Computed values

According to PBE+D3(BJ), ordered AlTe0.25Se0.25S0.5 in P3m1 (+1.5% biaxial strain in the (0001) plane, other dimensions held) has an average nearest-neighbor distance ⟨d_NN⟩ of 2.454 Å, a shortest bond length from Al to its first coordination sphere of 2.381 Å and a longest Al bond length in the first coordination shell of 2.608 Å.
At the DFT (r2SCAN) level, 3C-aluminum nitride (+1.6% biaxial strain in the (110) plane, other dimensions held) shows a computed bandgap energy of 3.85 eV. When unstrained AlN (zincblende, F-43m) is measured, the band gap is 5.4 eV (298 K).
According to MACE-MPA-0+D3(BJ) (machine-learned potential), ordered Ba0.5Sr0.5Nb2O6 in P2/m (remark: without LO-TO splitting) has a highest optical phonon frequency at Γ of 735 cm⁻¹.
At the rigid-ion Morse (force field) level, ordered Mg0.5Zn0.5Al2O4 in F-43m (+1.5% biaxial strain in the (001) plane) shows a strain energy E_s of 2.701 meV per atom and an average in-plane stress (tensile positive) of 3.030 GPa.
According to LAK, Sc5PtSb3 in P6_3/mcm has an average DOS within approximately ±0.4 eV of the Fermi level of 0.803 states/eV per atom.
According to WC, NaCl-type erbium monosulfide (remark: not the ground state) has an average DOS within approximately ±0.2 eV of the Fermi level of 7.504 states/eV per atom, a mean carrier speed at the Fermi energy of 0.313 10⁵ m/s, a spin polarization ratio near the Fermi energy of -97.54 % and a largest atomic spin magnetic moment of 2.304 μ_B.
According to GW (G₀W₀@PBE), ordered Sn0.25Ge0.75S in Pm (remark: doubtful: the gap is so narrow that the bands may be crossed or inverted) has a computed bandgap energy of 0.11 eV. As measured, Sn0.25Ge0.75S (Pnma) has a band gap of 1.4 eV (nanostructure, diffuse reflectance).
At the PBEsol+D3 level, a 2D slab of indium monosulfide (remark: without LO-TO splitting) shows a highest optical phonon frequency at Γ of 296 cm⁻¹.